{"formula": "cubic mercury telluride (HgTe)", "sg": "F-43m", "case": "-1.5% biaxial strain in the (001) plane", "xc": "HSE06 hybrid DFT", "theoretical band gap [eV]": 0.00, "experiment": "unstrained HgTe (F-43m): band gap = 0.0 eV (300 K)"}
{"formula": "monoclinic AgTe2S", "sg": "Cm", "xc": "r2SCAN+SOC", "theoretical band gap [eV]": 0.00}
{"formula": "In4Al3P6Sb", "sg": "Cm", "case": "+3% shear strain between [001] and [010]", "xc": "evGW@r2SCAN", "theoretical band gap [eV]": 1.98}
{"formula": "orthorhombic ordered Si0.375Ge0.625", "sg": "Pmm2", "xc": "HSE06 hybrid DFT", "theoretical band gap [eV]": 0.94}
{"formula": "MgZnO2", "sg": "P-6m2", "case": "at 2 GPa", "xc": "DFT (PBEsol)", "theoretical band gap [eV]": 1.24, "experiment": "MgZnO2 (alloy, P63mc): band gap = 4.5 eV (film)"}
{"formula": "4H hexagonal silver", "case": "-1.2% uniaxial strain along [11-20]", "xc": "HSE06 hybrid DFT", "theoretical band gap [eV]": 0.00, "experiment": "unstrained Ag (Fm-3m): band gap = 0 eV (a metal, no gap)"}
{"formula": "monoclinic ordered ZrS0.5SeTe0.5", "sg": "Cm", "case": "-0.5% uniaxial strain along [010]", "xc": "HSE06+D3(BJ)", "theoretical band gap [eV]": 0.00}
{"formula": "Sn2GeSi5", "sg": "Pm", "xc": "HLE17", "remark": "doubtful: so small a gap may close between the k-points", "theoretical band gap [eV]": 0.09}
{"formula": "rhombohedral Sr2Ir3Au", "sg": "R-3m", "xc": "HISS", "theoretical band gap [eV]": 0.00}
{"formula": "cinnabar-type mercury selenide", "sg": "P3221", "xc": "DD-r2SCANH", "theoretical band gap [eV]": 1.58, "experiment": "HgSe (F-43m): band gap = 0.0 eV (zero-gap material)"}
{"formula": "kesterite Ag2ZnSiS4", "xc": "DD-r2SCANH", "theoretical band gap [eV]": 3.27, "experiment": "Ag2ZnSiS4 (Pc): optical gap = 3.28 eV"}
{"formula": "InAl2N3", "sg": "Cmc21", "xc": "r2SCAN-L", "theoretical band gap [eV]": 2.48}
{"formula": "CsPSSe2", "sg": "Immm", "case": "-0.8% uniaxial strain along [100]", "xc": "r2SCAN meta-GGA", "theoretical band gap [eV]": 1.60}
{"formula": "Li6PO5I", "sg": "F-43m", "xc": "r2SCAN meta-GGA", "theoretical band gap [eV]": 6.20}
{"formula": "rhombohedral Cd5ZnSSe5", "sg": "R3", "case": "+1% biaxial strain in the (0001) plane, other dimensions held", "xc": "r2SCAN+rVV10", "theoretical band gap [eV]": 1.24}
{"formula": "orthorhombic tungsten (W)", "sg": "Cccm", "xc": "DFT (PBEsol)", "theoretical band gap [eV]": 0.00, "experiment": "W (phase not stated): band gap = 0 eV (a metal, no gap)"}
{"formula": "hexagonal Pt3In", "sg": "P63/mmc", "xc": "HISS", "theoretical band gap [eV]": 0.00, "experiment": "Pt3In (Cu3Au type, Pm-3m): band gap = 0 eV (a metal, no gap)"}
{"formula": "Mg2Cd3Se5", "sg": "I-4m2", "xc": "DD-r2SCANH", "theoretical band gap [eV]": 2.80}
{"formula": "cubic RhBiSe", "sg": "P213", "case": "at 10 GPa", "xc": "OFR2", "theoretical band gap [eV]": 0.49}
{"formula": "In2Al3As2Sb3", "sg": "Imm2", "xc": "r2SCAN meta-GGA", "theoretical band gap [eV]": 0.97}
{"formula": "cubic LaAg2Al", "sg": "Fm-3m", "xc": "HSE06 hybrid DFT", "theoretical band gap [eV]": 0.00}
{"formula": "rhombohedral Sn3AsO4F3", "sg": "R3", "case": "on the lattice of Sn3PO4F3", "xc": "HSE06 hybrid DFT", "theoretical band gap [eV]": 4.47}
{"formula": "rhombohedral Ga2AlBP4", "sg": "R3m", "case": "-2.25% biaxial strain in the (11-20) plane", "xc": "AM05", "theoretical band gap [eV]": 0.71}
{"formula": "cubic KRbNaBiF6", "sg": "F-43m", "case": "on the lattice of KRbNaInF6", "xc": "r2SCAN+D3(BJ)", "theoretical band gap [eV]": 5.46}
{"formula": "zincblende aluminum phosphide", "xc": "DD-r2SCANH", "theoretical band gap [eV]": 2.52, "experiment": "band gap = 2.45 eV (300 K, indirect)"}
{"formula": "tetragonal TaZnBi", "sg": "I4/mmm", "xc": "HISS+SOC", "theoretical band gap [eV]": 0.00}
{"formula": "AgLi2PS4", "sg": "I-42m", "case": "+2.25% shear strain between [100] and [001]", "xc": "DFT (PBEsol)", "theoretical band gap [eV]": 1.96}
{"formula": "tetragonal ZrTa3Si4Te4", "sg": "I4mm", "case": "-1.2% biaxial strain in the (001) plane", "xc": "r2SCAN+D3(BJ)", "theoretical band gap [eV]": 0.00}
{"formula": "orthorhombic ordered In0.75Ga0.25P", "sg": "Pmm2", "xc": "LDA (VWN)", "theoretical band gap [eV]": 0.52, "experiment": "In0.75Ga0.25P (P63mc): band gap = 1.6 eV (nanostructure, 10 K, photoluminescence assigned to band-to-band emission)"}
{"formula": "orthorhombic Al6AsSb5", "sg": "Pmm2", "xc": "r2SCAN50", "theoretical band gap [eV]": 3.54}
{"formula": "tetragonal GaAl2As2Sb", "sg": "I-4m2", "xc": "TASK", "theoretical band gap [eV]": 1.88}
{"formula": "orthorhombic Ag10PtAu", "sg": "Fmmm", "case": "+1.5% biaxial strain in the (100) plane", "xc": "HSE06 hybrid DFT", "theoretical band gap [eV]": 0.00}